Simulation summary

1. fluorite titanium(IV) oxide in Fm-3m: DFT (r2SCAN) average volume per atom 9.2 Å³ per atom; vs experimental value: TiO2 (P42/mnm): volume = 10.41 Å³/atom (diffraction)
2. monoclinic TiWO5 in Pm: DFT (r2SCAN) (remark: doubtful) CBM effective mass 0.76 m₀
3. cubic TiS2 (titanium disulphide) in Pa-3: PBE+D3(BJ) bulk modulus B 112 GPa; vs experimental value: TiS2 (P-3m1): bulk modulus = 45.9 GPa (by x-ray diffraction under pressure)
4. AlB7P8 in Fmm2: r²SCAN+D3(BJ) (remark: doubtful) directionally averaged hole effective mass (harmonic mean) 0.500 m₀
5. rhombohedral tetraaluminium tricarbide in R-3m, +4.5% equibiaxial strain in (0001): PET-MAD-S 1.6+D3(BJ) (machine-learned potential) strain energy per atom 53.29 meV atom⁻¹, mean in-plane stress (negative in compression) 15.29 GPa
6. ZnGeBr6, sheet: DFT (LDA) electron affinity χ 5.63 eV
7. rhombohedral Hf5CN4 in R-3m, +1.5% equibiaxial strain in (0001): DFT-PBE average volume per atom 12.0 Å³ per atom
8. SnO in Pmn21, +2% uniaxial strain along [001]: GW (G₀W₀@PBE) theoretical E_gap 2.03 eV; vs experimental value: unstrained SnO (P4/nmm): band gap = 0.7 eV (indirect, approximate)
9. monoclinic ordered GaP0.875Sb0.125 in Cm: DFT-PBE ΔEf -0.34 eV atom⁻¹
10. willemite-II trisilicon tetranitride, at 15 GPa: DFT-PBEsol (remark: doubtful) directionally averaged hole effective mass (harmonic mean) 1.305 m₀
11. tetragonal CaMgNH in I-4m2: WC average volume per atom 13.2 Å³ per atom
12. ZrSnS4, sheet, at the lattice parameters of ZrSnSe4: revPBE electron affinity χ 6.19 eV
13. hexagonal NaFeN in P6_3mc, +0.5% equibiaxial strain in (10-10): DFT-PBE average volume per atom 13.0 Å³ per atom
14. tetragonal Pb2TiRuO6 in I4/m, [001] axis strained uniaxially by +1.6%: DFT (r2SCAN) mean transverse strain ε_trans -0.515 %
15. MoSe2 (molybdenum(IV) selenide), sheet: DFT (r2SCAN) (remark: without LO-TO splitting) maximum zone-center phonon frequency (no LO-TO splitting) 353 cm⁻¹
16. trigonal ordered ZnSe0.5Te0.5 in P3m1: DFT-PBE (remark: without LO-TO splitting) maximum zone-center phonon frequency (no LO-TO splitting) 199 cm⁻¹